Relaxed structures from a DFT study of ZnSe (F-43m) with N on 1.56% of the Se sites (3.4×10²⁰ cm⁻³); periodic array of neutral dopants, at the undoped r2SCAN lattice

They can include metastable forms, forms that only their symmetry keeps from distorting, and reference structures, such as a clean host or a free molecule. Many lattices were held, and may come from another functional.

A doped cell (1 N, 63 Se and 64 Zn atoms), relaxed in r2SCAN on the undoped crystal's lattice:
128
Lattice="0 11.333 11.333 11.333 0 11.333 11.333 11.333 0" pbc="T T T"
Zn 2.793 2.816 0.04
Zn 5.668 5.665 0.002
Zn 8.517 8.54 0.04
Zn 11.337 11.329 0.035
Se 4.243 4.247 1.42
Se 7.086 7.09 1.42
Se 1.349 1.438 1.485
Se 9.895 9.984 1.485
Zn 5.659 2.828 2.838
Zn 8.505 5.674 2.838
Zn 11.337 8.535 2.829
Zn 14.131 11.329 2.829
Zn 2.793 5.626 2.851
Zn 5.707 8.54 2.851
Zn 8.779 11.613 3.113
Zn 11.053 13.887 3.113
Se 4.237 1.417 4.25
Se 1.349 4.182 4.228
Se 7.081 4.252 4.249
Se 4.25 7.083 4.233
Se 9.916 7.096 4.25
Se 7.151 9.984 4.228
N 9.916 12.75 4.25
Se 12.682 9.984 4.272
Zn 11.053 11.613 5.387
Zn 8.779 13.887 5.387
Zn 14.126 8.54 5.649
Zn 5.659 0.005 5.662
Zn 8.497 2.836 5.669
Zn 5.66 5.673 5.665
Zn 11.328 5.674 5.662
Zn 2.84 8.493 5.665
Zn 8.496 8.535 5.671
Zn 5.702 11.329 5.671
Zn 14.131 14.17 5.671
Zn 11.337 16.964 5.671
Se 9.938 9.984 7.015
Se 12.682 12.728 7.015
Se 7.151 12.771 7.015
Se 9.895 15.515 7.015
Se 7.081 1.416 7.085
Se 4.245 4.246 7.079
Se 9.917 4.252 7.085
Se 1.412 7.079 7.079
Se 7.087 7.088 7.079
Se 12.747 7.09 7.08
Se 4.254 9.921 7.079
Se 15.576 9.92 7.08
Zn 8.505 0.005 8.507
Zn 11.328 2.828 8.507
Zn 2.831 5.664 8.498
Zn 8.502 5.673 8.507
Zn 14.165 5.665 8.498
Zn 5.669 8.502 8.498
Zn 11.315 8.54 8.46
Zn 17.001 8.501 8.498
Zn 2.84 11.335 8.507
Zn 8.496 11.329 8.464
Zn 14.126 11.351 8.46
Zn 5.707 14.149 8.46
Zn 11.337 14.17 8.464
Zn 16.993 14.165 8.507
Zn 8.517 16.959 8.46
Zn 11.331 19.826 8.507
Se 9.916 1.417 9.93
Se 7.087 4.246 9.921
Se 12.747 4.247 9.923
Se 4.25 7.083 9.916
Se 9.933 7.083 9.916
Se 15.583 7.083 9.916
Se 1.412 9.921 9.921
Se 7.087 9.921 9.912
Se 12.747 9.92 9.91
Se 18.419 9.92 9.923
Se 9.916 12.75 9.903
Se 15.583 12.733 9.916
Se 4.25 12.766 9.916
Se 7.086 15.58 9.91
Se 12.745 15.579 9.912
Se 9.9 18.416 9.916
Zn 5.669 5.664 11.335
Zn 2.831 8.502 11.335
Zn 8.502 8.493 11.326
Zn 14.165 8.501 11.335
Zn 5.66 11.335 11.326
Zn 11.328 11.338 11.325
Zn 8.505 14.161 11.325
Zn 14.173 14.165 11.326
Zn 11.331 17.006 11.326
Zn 11.315 5.626 11.373
Zn 17.04 11.351 11.373
Zn 19.829 14.17 11.368
Se 9.917 9.915 12.748
Se 12.751 12.749 12.748
Se 7.081 12.75 12.748
Se 9.916 15.585 12.748
Se 9.938 4.182 12.818
Se 7.087 7.079 12.754
Se 12.747 7.076 12.753
Se 4.245 9.921 12.754
Se 15.59 9.92 12.753
Se 18.484 12.728 12.818
Se 15.587 15.579 12.754
Se 12.745 18.421 12.754
Zn 11.328 8.492 14.171
Zn 8.497 11.33 14.164
Zn 14.174 11.338 14.171
Zn 11.336 14.169 14.164
Zn 17.035 14.17 14.162
Zn 14.173 17.006 14.168
Zn 19.829 16.964 14.162
Zn 16.993 19.826 14.168
Se 9.916 7.07 15.583
Se 7.081 9.915 15.584
Se 12.751 9.915 15.582
Se 9.916 12.75 15.583
Se 15.596 12.75 15.583
Se 18.484 15.515 15.605
Se 12.751 15.585 15.584
Se 15.583 18.416 15.6
Zn 8.505 8.492 16.995
Zn 11.336 11.33 17.002
Zn 14.174 14.161 16.995
Zn 17.04 16.959 16.982
Se 9.916 9.915 18.418
Se 12.751 12.75 18.418
Se 15.59 15.58 18.413
Se 18.419 18.409 18.413
